{"formula": "GaAl2As3", "sg": "I-4m2, tetragonal", "case": "constrained to the GaAl2P3 lattice", "xc": "LDA", "calculated minimum direct band gap [eV]": 1.424}
{"formula": "PbO", "case": "ultrathin sheet", "xc": "HSE06", "electron affinity [eV]": 1.74}
{"formula": "hexagonal WC", "sg": "P-6m2, hexagonal", "case": "applied [1-100]–[11-20] shear of +1.2%", "xc": "rev-vdW-DF2", "remark": "without LO-TO splitting", "highest-frequency Γ mode without LO–TO splitting [1/cm]": 616}
{"formula": "M'-YTaO4", "sg": "P2/c", "case": "-1.5% biaxial strain in the (100) plane", "xc": "PBEsol", "hole effective mass (harmonic mean over directions) [m_0]": 1.775, "E_strained − E_unstrained [meV/atom]": 5.196, "average in-plane normal stress (+ tensile, − compressive) [GPa]": -4.346}
{"formula": "Te2MoO9", "sg": "Cmmm, orthorhombic", "xc": "PBE", "remark": "doubtful: the gap is so narrow that the bands may be inverted", "hole effective mass (harmonic mean over directions) [m_0]": 1.607}
{"formula": "ordered Cd0.4Zn0.6S0.6Se0.4", "sg": "R3m, rhombohedral", "xc": "r2SCANh", "calculated minimum direct band gap [eV]": 2.339}
{"formula": "HfZrO4", "sg": "R-3m", "xc": "PBEsol", "calculated minimum direct band gap [eV]": 3.677}
{"formula": "Eu2SrPBi", "sg": "P4/mmm, tetragonal", "case": "constrained to the Ba2SrPBi lattice", "xc": "WC", "calculated VBM–CBM gap [eV]": 0.00}
{"formula": "VMnP2S6", "sg": "C2, monoclinic", "xc": "rVV10", "average nearest-neighbor distance at the 6-coordinate Mn site [Å]": 2.595}
{"formula": "YSc2N3", "sg": "C2/m, monoclinic", "xc": "r2SCAN", "lowest Γ-point phonon frequency excluding acoustic modes (imaginary reported as negative) [1/cm]": 163.6}
{"formula": "Al2SiO5", "sg": "Pnnm", "case": "+3% uniaxial strain along [001]", "xc": "PBEsol", "largest O–ligand distance in the first coordination shell [Å]": 1.855, "average transverse strain [%]": -0.909}
{"formula": "Cu", "xc": "PBE+rVV10L", "stiffness matrix element C44 [GPa]": 82.76, "VRH Poisson's ratio": 0.338, "speed of sound (longitudinal, polycrystalline) [km/s]": 4.926, "shear sound speed (polycrystalline) [km/s]": 2.438, "θ_D from the mean sound velocity [K]": 357.6, "lab value": "C44 = 75 GPa (single crystal, 300 K), Poisson's ratio = 0.343 (rolled), longitudinal speed of sound = 5.01 km/s (approximate), transverse speed of sound = 2250 m/s (polycrystal, ultrasonic), Debye temperature = 343 K (low-temperature value)"}
{"formula": "CdMg6Se3Te4", "sg": "R3m, rhombohedral", "xc": "PBEsol", "E_form [eV per atom]": -0.90}
{"formula": "cubic Laves phase LuAl2", "xc": "PBE", "electronic DOS in a window of about ±0.2 eV centered on the Fermi energy [states/eV per atom]": 0.589}
{"formula": "ordered Ge0.5SiSn0.5C", "sg": "P3m1, trigonal", "xc": "PBEsol", "length of lattice vector a [Å]": 3.484, "unit cell dimension c [Å]": 17.56, "density [g/cc]": 4.886, "avg. NN distance r_NN [Å]": 2.036, "d_min(C–first shell) [Å]": 1.863, "largest C–ligand distance in the first coordination shell [Å]": 2.171}
{"formula": "blue gold (AuIn2)", "xc": "PBEsol", "electronic DOS in a window of about ±0.2 eV centered on the Fermi energy [states/eV per atom]": 0.347, "mean magnitude of the group velocity on the Fermi surface [10⁵ m/s]": 11.42, "melting point [K]": 719.8, "lab value": "melting point = 814 K"}
{"formula": "cubic perovskite CsCdBr3", "sg": "Pm-3m", "xc": "r2SCAN", "density [g/cc]": 4.713, "avg. NN distance r_NN [Å]": 3.004, "length of lattice vector a [Å]": 5.549, "average nearest-neighbor distance at the 6-coordinate Cd site [Å]": 2.775, "lab value": "a = 5.33 Å (diffraction); CsCdBr3 (hexagonal, P63/mmc): density = 4.77 g/cm³"}
{"formula": "RuFe3C4", "sg": "R3, rhombohedral", "xc": "PBEsol", "remark": "doubtful: the gap is so narrow that the bands may be inverted", "m_e* [m_0]": 1.23}
{"formula": "TaMo2ReS8", "sg": "Pmm2, orthorhombic", "case": "(010) in-plane biaxial strain of -1.5%", "xc": "LDA", "calculated minimum direct band gap [eV]": 1.406}
{"formula": "InP", "case": "under uniaxial strain of -1.5% in the [110] direction", "xc": "PBEsol", "calculated minimum direct band gap [eV]": 0.518, "lab value": "unstrained InP (zinc blende, F-43m): band gap = 1.34 eV (300 K)"}
{"formula": "ZnSnO3", "sg": "R3m, rhombohedral", "xc": "r2SCAN+D3(BJ)", "remark": "doubtful", "hole effective mass (harmonic mean over directions) [m_0]": 0.433}
{"formula": "W5Co", "sg": "Cmmm, orthorhombic", "case": "at a pressure of 2.5 GPa", "xc": "r2SCAN+rVV10", "electronic DOS in a window of about ±0.2 eV centered on the Fermi energy [states/eV per atom]": 0.595, "degree of spin polarisation around E_F [%]": 8.26, "maximum spin magnetic moment on a single atom [Bohr magnetons]": 1.804}
{"formula": "Nb2Mo3", "sg": "I4/mmm, tetragonal", "xc": "PET-MAD-S 1.6 (machine-learned potential)", "cell volume per atom [Å^3/atom]": 16.6}
{"formula": "PbCaSn2O6", "sg": "P4/mmm, tetragonal", "xc": "SevenNet-0 (machine-learned potential)", "stiffness matrix element C44 [GPa]": 67.51, "VRH Poisson's ratio": 0.276, "speed of sound (longitudinal, polycrystalline) [km/s]": 6.065, "shear sound speed (polycrystalline) [km/s]": 3.372, "θ_D from the mean sound velocity [K]": 467.1}